MnFe2Si3 (Cmmm) (on the lattice of MnFe2Ge3) was studied in PBEsol+DMFT, where its largest long-lived d-shell local moment in the paramagnetic state equals 2.249 μB and its maximum equal-time d-shell moment equals 2.747 μB.

As measured, unstrained GeO2 (rutile, P42/mnm) has a band gap of 4.6 eV (single crystal, spectroscopic ellipsometry). rutile GeO2 (P4_2/mnm) (+4.5% shear strain between [001] and [100]) was studied in DD-r2SCANH, where its calculated min. direct gap equals 4.680 eV.

Within GGA-PBEsol, Cd2InGa3O8 (R-3m) is found to have an arithmetic mean of the Voigt and Reuss shear moduli of 54.53 GPa, a Young's modulus (Voigt–Reuss–Hill average) of 147.0 GPa, a C11 of 236.5 GPa, a C12 of 113.9 GPa and a C13 of 112.9 GPa.

Within HSE, In2SnBi2 (C2/m) (+1% biaxial strain in the (100) plane, other dimensions held) is found to have a calculated VBM–CBM gap of 0.00 eV.

Within MACE-MPA-0 (machine-learned potential), LaAu2Si2 (I4/mmm) is found to have a frequency of the lowest Γ-point optical mode (negative values denote imaginary frequencies) of 54.16 1/cm.

PtAuAl2 (Fm-3m) was studied in GGA-PBEsol, where its near-Fermi-level density of states (DOS, window half-width ≈ 0.2 eV) equals 0.256 states/eV per atom, its average Fermi velocity equals 11.21 10⁵ m/s, its arithmetic mean of the Voigt and Reuss shear moduli equals 22.96 GPa, its Young's modulus (Voigt–Reuss–Hill average) equals 65.94 GPa, its C11 equals 176.3 GPa and its C12 equals 169.1 GPa.

Within PET-OMat-S (machine-learned potential), Sc4PAs3 (Cmmm) (+1.5% uniaxial strain along [010]) is found to have an energy relative to the unstrained structure of 2.398 meV/atom and an axial stress under uniaxial loading (tensile positive) of 2.477 GPa.

Within GGA-PBEsol, W2TiAl (P4_2/mmc) is found to have a ΔH_f of -0.13 eV atom⁻¹.